| compound | space group | system | theory | result | observed |
|---|---|---|---|---|---|
| Ag3AuIn4N4I4 | C2 | +2.4% [010] uniaxial strain | PET-OMat-S (machine-learned potential) | average volume per atom 25.4 Å^3/atom | - |
| rhombohedral BaTiO3 | R3m | -2.4% biaxial strain in the (0001) plane | PET-OMat-S+D3(BJ) (machine-learned potential) | average volume per atom 12.6 Å^3/atom | unstrained BaTiO3 (R3m): volume 12.84 Å³/atom (diffraction) |
| BaNiO3-type BaTiS3 | - | -0.5% [1-100] uniaxial strain | SevenNet-0+D3(BJ) (machine-learned potential) | average volume per atom 22.3 Å^3/atom | unstrained BaTiS3 (P63/mmc): volume 22.92 Å³/atom (diffraction) |
| LuAlSi2O7 | C2/c | on the lattice of LuScSi2O7 | r2SCAN | average nearest-neighbor distance ⟨dNN⟩ 1.726 Å; average nearest-neighbor distance at the 6-coordinate Al site 2.107 Å | - |
| ScN | P6_3mc | in the unit cell of GaN | PBE | calculated E_gap 2.83 eV | unstrained ScN (Fm-3m): band gap 0.9 eV |
| ordered Ga0.5Al0.5P | P3m1 | P3m1 configuration, 25% heteroatomic pairs | PET-OMat-S (machine-learned potential) | energy per atom referenced to the P3m1-ordered phase with 38% unlike pairs -0.292 meV/atom | - |
| VReSe2S2 | - | two-dimensional structure, uniaxial ΔL/L0 = +0.5% along the in-plane direction orthogonal to a shortest lattice vector | r2SCAN | calculated smallest valence-to-conduction band gap at the same k-point 1.262 eV | - |
| TiCrN2 | P4/mmm | (110) biaxial strain, ε∥ = +2.4%, ε⊥ = 0 | LDA | near-Fermi-level density of states (DOS, window half-width ≈ 0.2 eV) 0.481 states/eV per atom; mean carrier speed at the Fermi energy 4.375 10⁵ m/s; spin polarisation in the vicinity of the Fermi level 17.21 %; largest on-site spin moment 2.178 Bohr magnetons; strain energy per atom 22.38 meV/atom; average in-plane stress (tensile positive) 16.22 GPa | - |